DFT results

crystal	symmetry	system	theory	remark	result	measured
GeSi$_{2}$N$_{4}$	No. 11	(010) surface, 4.4 Å thick	PBE	doubtful: it includes the strain energy of another functional's geometry	surface energy per unit area 2.52 J/m^2	-
ordered Mg$_{0.75}$Zn$_{0.25}$O	No. 123	(110) surface, 6.3 Å thick	PBEsol	-	ionization potential (IP) 4.80 eV	-
ordered AlSb$_{0.5}$As$_{0.5}$	No. 115	-	PBEsol	doubtful	ε$_{s}$ 13.0	-
TiFeCo$_{2}$	No. 225	-	PBEsol	doubtful	density of states N(E) averaged over approximately E$_{F}$ ± 0.4 eV 1.016 states/eV per atom; spin polarization near the Fermi level -24.39 %; Hill-averaged shear modulus G$_{H}$ 73.17 GPa; E$_{VRH}$ 195.1 GPa; ν (Hill average) 0.333; longitudinal acoustic velocity (polycrystalline average) 6.113 km/s	-
zinc rhodate spinel	-	-	LDA	doubtful: it includes the strain energy of another functional's geometry	formation energy -1.16 eV atom⁻¹	-
Hf$_{3}$Zr$_{5}$C$_{2}$N$_{6}$	No. 6	-	PET-OMAD-S (machine-learned potential)	-	Hill-averaged shear modulus G$_{H}$ 145.8 GPa; E$_{VRH}$ 363.0 GPa; highest zone-center phonon frequency of the computed cell 631.7 cm-1; mixing enthalpy with respect to R$\bar{3}$m Hf$_{4}$CN$_{3}$ and R$\bar{3}$m Zr$_{4}$CN$_{3}$ 1.477 meV/atom; ν (Hill average) 0.244; longitudinal acoustic velocity (polycrystalline average) 6.694 km/s	-
BaTaS$_{3}$	No. 194	(10$\bar{1}$0) surface, 11.7 Å thick	PBEsol	-	WF 3.04 eV	-
In$_{2}$Ga$_{2}$AsSb$_{3}$	No. 38	-	LAK	-	formation energy -0.30 eV atom⁻¹	-
In$_{2}$GaAlP$_{4}$	No. 8	(010) surface, 4.0 Å thick	MACE-MPA-0 (machine-learned potential)	-	surface energy per unit area 0.51 J/m^2	-
CsCl-type YCu	-	(110) surface, 7.4 Å thick	MACE-MPA-0 (machine-learned potential)	-	surface energy per unit area 0.98 J/m^2	-
Sr$_{3}$Cd$_{2}$InAl$_{6}$Sb$_{3}$	No. 157	-	PET-OMAD-S (machine-learned potential)	-	formation energy -0.17 eV atom⁻¹	-
CsCl-type CsI	Pm-3m	(110) surface, 13.2 Å film	HSE06@PBE	-	calculated VBM–CBM gap 4.23 eV	bulk CsI (B2 (CsCl-type), Pm-3m): band gap = 6.3 eV
PdHg	-	thin (110)-oriented layer, thickness t ≈ 11 Å	WC	-	WF 4.55 eV	-
Si$_{5}$C	No. 187	neutral Si monovacancy (site 4 of 5), supercell size: 36 atoms	PBEsol	-	density of states N(E) averaged over approximately E$_{F}$ ± 0.4 eV 0.196 states/eV per atom	-
IrRh$_{5}$	-	thin (100)-oriented layer, approx. thickness: 13 Å, orientation: {111} (parent cubic basis), substitution: Co for outermost Rh	PBE	-	magnetic moment 0.69 Bohr magnetons per atom	-
HfSeTe	No. 187	Sb-for-Hf substitution (next to 6 Se), 12.5% Sb doping, -0.5% biaxial strain in the (0001) plane	LDA	-	density of states N(E) averaged over approximately E$_{F}$ ± 0.4 eV 0.447 states/eV per atom	-
MgZrRuGa	F-43m	Sc substituting for Zr, 1 in 8	PBE	-	density of states N(E) averaged over approximately E$_{F}$ ± 0.4 eV 0.585 states/eV per atom	-
Bi3TeSe2	P3m1	-	rev-vdW-DF2	-	formation energy -0.29 eV atom⁻¹	-
Y$_{2}$Sc$_{4}$In$_{2}$CN$_{7}$	No. 121	middle dopant–dopant configuration	PBE	doubtful	pairwise interaction energy ΔE$_{int}$ (positive = repulsive) -0.098 eV	-
KCo$_{2}$SbAs	No. 107	(100) surface, 3.8 Å thick	PBEsol	-	WF 4.26 eV	-
BiSbSeTe$_{2}$	-	I-for-Te substitution (site 2 of 4) in a sheet, on 1 of 8 sublattice sites	PBEsol	doubtful: it includes the strain energy of another functional's geometry	ΔE$_{sub}$ 0.14 eV	-
HfTiO4	I-4m2	(100) surface, 5.8 Å film	HSE06	-	ionization potential (IP) 7.69 eV	-
RuPt	No. 166	(0001) biaxial strain ε = +1% (a {111} plane of the underlying cubic structure)	PBEsol	-	a 2.746 Å; c-axis lattice parameter 13.19 Å	-
SrCuNiAs$_{2}$	No. 22	-	PBE	-	density 6.387 g/cm3; average nearest-neighbor distance ⟨d$_{NN}$⟩ 2.605 Å; mean bond length at the Ni site for 4-fold coordination 2.435 Å; mean bond length at the Cu site for 4-fold coordination 2.435 Å	-
zinc-blende gallium(III) arsenide	No. 216	(110) surface, 6.1 Å thick	HSE06@PBE	-	calculated E$_{g}$ (direct) 1.604 eV	bulk GaAs (F-43m): band gap = 1.43 eV (bulk)
Cs$_{6}$InAs$_{3}$	No. 11	-	PBE	-	cell volume per atom 42.8 Å³/atom	volume = 39.83 Å³/atom (diffraction)
CoNiSi$_{2}$	No. 4	(100) surface, 4.4 Å thick	PBEsol	-	density of states N(E) averaged over approximately E$_{F}$ ± 0.2 eV 0.578 states/eV per atom	-
SnGe$_{2}$Sb$_{2}$Te$_{6}$	No. 8	Bi-for-Ge substitution (site 1 of 2), on 1 of 6 sublattice sites	LDA	doubtful: it includes the strain energy of another functional's geometry	ΔE$_{sub}$ 0.17 eV	-
zinc silicon nitride (ZnSiN$_{2}$)	No. 160	(11$\bar{2}$0) surface, 6.1 Å thick	PBEsol+D3(BJ)	-	ionization potential (IP) 5.72 eV	-
CsKS	No. 216	(110) surface, 8.2 Å thick	HSE06@PBE	-	calculated E$_{g}$ (direct) 2.620 eV	-
zinc gallium sulfide (ZnGa$_{2}$S$_{4}$)	No. 166	two-dimensional crystal, 1L	revPBE+D3(BJ)	-	electron affinity (EA) 3.83 eV	-
ordered SnSe$_{0.5}$Te$_{0.5}$	No. 12	two-dimensional crystal, 2-layer stack	rev-vdW-DF2	-	ionization potential (IP) 4.42 eV	-